orthorhombic Cr3ZrN4 (Cmmm) was studied in HSE03 (remark: not the ground state), where its total magnetic moment per atom equals 1.06 μB per atom. Within HSEsol, cubic MoNiPb2O6 (Fm-3m) is found to have a total magnetic moment per atom of 0.20 μB per atom. Within HSEsol, rhombohedral Mn4O3S3 (R32) ((0001) in-plane biaxial strain of -1.5%) is found to have a total magnetic moment per atom of 0.00 μB per atom. tetragonal AlMnLa2O6 (P4/mmm) was studied in DFT (LDA), where its total magnetic moment per atom equals 0.35 μB per atom. Within DFT-PBEsol, tetragonal SnMnAg2S4 (I-42m) is found to have a total magnetic moment per atom of 0.62 μB per atom. trigonal Sn4VS9Se (P3m1) ((0001) in-plane biaxial strain of +2.4%, no out-of-plane cell relaxation) was studied in PBE+D3(BJ), where its total magnetic moment per atom equals 0.07 μB per atom. Within optB88-vdW, rhombohedral Bi2MnTe4 (R-3m) is found to have a total magnetic moment per atom of 0.71 μB per atom. orthorhombic NiPtCoMn (Pmmm) ((100) in-plane biaxial strain of -2.25%) was studied in DFT-PBEsol (remark: doubtful), where its total magnetic moment per atom equals 1.07 μB per atom. monoclinic VTiO4 (P21/c) ((001) in-plane biaxial strain of +1.5%) was studied in WC, where its total magnetic moment per atom equals 0.17 μB per atom. Within WC, rhombohedral FePd3 (R-3m) is found to have a total magnetic moment per atom of 0.95 μB per atom. When FePd3 (Cu3Au type, Pm-3m) is measured, the saturation moment per atom is 1.09 μB (0 K, ordered state). Within LDA (VWN), cubic FePt (iron platinum) (Pm-3m) (remark: not the ground state) is found to have a total magnetic moment per atom of 1.69 μB per atom. Experiment gives FePt (L1_0, P4/mmm) a saturation moment per atom of 1.7 μB (approximate value, magnetometry). hexagonal iron telluride (P63/mmc) was studied in DFT-PBEsol, where its total magnetic moment per atom equals 0.73 μB per atom. trigonal SnTiS3Se (P3m1) was studied in PBE+D3(BJ), where its total magnetic moment per atom equals 0.02 μB per atom. tetragonal MnAgLi2O3 (P42/mnm) was studied in PBE+U, where its total magnetic moment per atom equals 0.51 μB per atom. Within DFT-PBE, trigonal MoTaSe3Te (P3m1) (remark: doubtful) is found to have a total magnetic moment per atom of 0.00 μB per atom. Within DFT-r2SCAN, orthorhombic AlMnTl2O4 (Imma) is found to have a total magnetic moment per atom of 0.00 μB per atom. Within DFT-r2SCAN, monoclinic MnCuBa2F9 (P21) is found to have a total magnetic moment per atom of 0.23 μB per atom. monoclinic V2TiAgO6 (Cm) was studied in DFT-r2SCAN, where its total magnetic moment per atom equals 0.30 μB per atom. B1 iron(II) oxide (uniaxially strained by +1.5% along [111]) was studied in DFT (LDA), where its total magnetic moment per atom equals 1.96 μB per atom. Ni2Pd (P-6m2) was studied in DFT-r2SCAN, where its total magnetic moment per atom equals 0.59 μB per atom. Ca2MnB2O6 (P21/c) was studied in PBE+U, where its total magnetic moment per atom equals 0.00 μB per atom. Within DFT-PBE, monoclinic Ru3CoSi4 (Pm) is found to have a total magnetic moment per atom of 0.06 μB per atom. Within rVV10, 1T-CrTe2 (P-3m1) (on the lattice of RhTe2) is found to have a total magnetic moment per atom of 0.86 μB per atom. Experiment gives unstrained CrTe2 (P-3m1) a saturation moment per atom of 0.7 μB (magnetisation). Within DFT-r2SCAN, Pb2FeTaO6 (Fm-3m) (+2% uniaxial strain along [111]) (remark: not the ground state) is found to have a total magnetic moment per atom of 0.50 μB per atom. Within PBE+U, orthorhombic MnZnCsF6 (Imma) is found to have a total magnetic moment per atom of 0.00 μB per atom. Within WC, FeB (Pnma) (+2.4% uniaxial strain along [010]) is found to have a total magnetic moment per atom of 0.54 μB per atom. As measured, unstrained FeB (FeB type, Pnma) has a saturation moment per atom of 0.56 μB (bulk magnetic measurements). Within DFT-PBEsol, tetragonal NiCo2Fe (P4mm) (fixed FeCo2Pd cell) is found to have a total magnetic moment per atom of 1.70 μB per atom. W6Fe6C (Fd-3m) was studied in DFT-PBE, where its total magnetic moment per atom equals 0.17 μB per atom. monoclinic MnSrNaF6 (C2/c) was studied in PBE+U, where its total magnetic moment per atom equals 0.44 μB per atom. triclinic Ti2CuMnY4O12 (P-1) ((001) in-plane biaxial strain of -3%) was studied in DFT-PBE, where its total magnetic moment per atom equals 0.20 μB per atom. Within r2SCAN+rVV10, trigonal Zr2VSe6 (P-3m1) is found to have a total magnetic moment per atom of 0.12 μB per atom. L12 PtFe3 was studied in DFT-PBEsol, where its total magnetic moment per atom equals 2.05 μB per atom. Experimentally, it has a saturation moment per atom of 2.2 μB (Cu3Au (L1_2) type, ordered, extrapolated to 0 K, magnetization).